Calculated properties

[rev-vdW-DF2] rhombohedral graphite (C) (space group R-3m): lattice constant a = 2.466 Å, lattice constant c = 9.944 Å, density = 2.286 g/cm³, mean distance to the nearest neighbour = 1.424 Å [experimental value: a = 2.461, c = 10.064 Å (β graphite); C (phase not stated): density = 2.3 g/cm³ (293 K, lower of two allotrope values)]
[PBE+U] CsNiFeF6 (space group Imma): lattice constant a = 7.376 Å, lattice constant b = 7.487 Å, lattice constant c = 10.51 Å
[DFT (PBE)] Sr2Hg2CTe (space group P-6), at 1.5 GPa: lattice constant a = 7.905 Å, lattice constant c = 8.747 Å, density = 7.536 g/cm³, mean distance to the nearest neighbour = 2.875 Å, shortest distance from Te to its first shell of neighbours = 3.161 Å, longest distance from Te to its first shell of neighbours = 3.461 Å
[DFT (PBEsol)] Ba2MgCl4I2 (space group I4/mmm), at 0.5 GPa: lattice constant a = 7.860 Å, lattice constant c = 10.32 Å, density = 3.617 g/cm³, mean distance to the nearest neighbour = 2.659 Å, shortest distance from Mg to its first shell of neighbours = 2.380 Å, longest distance from Mg to its first shell of neighbours = 2.380 Å
[DFT (PBEsol)] ordered Si0.5Sn0.5 (space group Cm), (001) biaxial strain, ε = +2%: lattice constant a = 14.28 Å, lattice constant b = 4.299 Å, lattice constant c = 7.262 Å, density = 4.458 g/cm³, mean distance to the nearest neighbour = 2.529 Å, shortest distance from Sn to its first shell of neighbours = 2.597 Å
[DFT (PBEsol)] CsSb2Se4 (space group P-1): lattice constant a = 6.465 Å, lattice constant b = 7.088 Å, lattice constant c = 9.669 Å, density = 5.490 g/cm³, mean distance to the nearest neighbour = 2.713 Å, shortest distance from Cs to its first shell of neighbours = 3.561 Å
[DFT-LDA] TiSi (space group Cmmm): lattice constant a = 3.587 Å, lattice constant b = 4.087 Å, lattice constant c = 3.766 Å, density = 4.569 g/cm³, mean distance to the nearest neighbour = 2.600 Å, shortest distance from Si to its first shell of neighbours = 2.600 Å [experimental value: TiSi (orthorhombic, Pnma): density = 4.32 g/cm³ (theoretical density)]
[DFT (PBEsol)] Na2Li3F5 (space group I4/mmm), +3% biaxial strain in the (001) plane: lattice constant a = 3.198 Å, lattice constant c = 20.71 Å, density = 2.538 g/cm³, mean distance to the nearest neighbour = 1.973 Å, shortest distance from Na to its first shell of neighbours = 2.185 Å, longest distance from Na to its first shell of neighbours = 2.357 Å
[DFT (PBE)] ZrTi2N3 (space group P-3m1): lattice constant a = 3.094 Å, lattice constant c = 7.566 Å, density = 6.064 g/cm³, mean distance to the nearest neighbour = 2.170 Å
[r2SCAN meta-GGA] fcc Ir (space group Fm-3m), under 5 GPa: lattice constant a = 3.836 Å, density = 22.62 g/cm³, mean distance to the nearest neighbour = 2.712 Å, shortest distance from Ir to its first shell of neighbours = 2.712 Å, longest distance from Ir to its first shell of neighbours = 2.712 Å, change in volume = -1.271 % [experimental value: Ir (Fm-3m) at ambient pressure: a = 3.839 Å (293 K); Ir (ccp, Fm-3m) at ambient pressure: density = 22.65 g/cm³ (293 K)]
[DFT (PBE)] Pb2SeTe (space group P4/mmm): lattice constant a = 4.532 Å, lattice constant c = 6.408 Å, density = 7.835 g/cm³, mean distance to the nearest neighbour = 3.204 Å, shortest distance from Se to its first shell of neighbours = 3.204 Å, longest distance from Se to its first shell of neighbours = 3.205 Å
[DFT-LDA] In2Al2NAs3 (space group Pm): lattice constant a = 5.413 Å, lattice constant b = 3.802 Å, lattice constant c = 8.023 Å, density = 5.254 g/cm³, mean distance to the nearest neighbour = 2.249 Å, β of the conventional cell = 90.72 °
[DFT (PBE)] dolomite-type SrB2SnO6, (0001) biaxial strain, ε = +2%: lattice constant a = 5.100 Å, lattice constant c = 16.71 Å, density = 4.287 g/cm³, mean distance to the nearest neighbour = 1.584 Å, shortest distance from O to its first shell of neighbours = 1.393 Å, longest distance from O to its first shell of neighbours = 1.393 Å [experimental value: unstrained SrB2SnO6 (R-3): a = 4.941, c = 16.768 Å (diffraction)]
[DFT (PBEsol)] RuCo2Cu (space group Imm2), -1.5% strain applied along the [010] axis: lattice constant a = 2.556 Å, lattice constant b = 8.018 Å, lattice constant c = 4.426 Å, density = 10.34 g/cm³, mean distance to the nearest neighbour = 2.484 Å, shortest distance from Co to its first shell of neighbours = 2.483 Å
[DFT (PBE)] W2PtNi (space group Pmmm): lattice constant a = 2.702 Å, lattice constant b = 3.994 Å, lattice constant c = 5.412 Å, density = 17.66 g/cm³, mean distance to the nearest neighbour = 2.632 Å
[DFT (PBEsol)] cubic perovskite CsPbI3: lattice constant a = 6.260 Å, density = 4.878 g/cm³, mean distance to the nearest neighbour = 3.390 Å [experimental value: a = 6.289 Å (cubic perovskite)]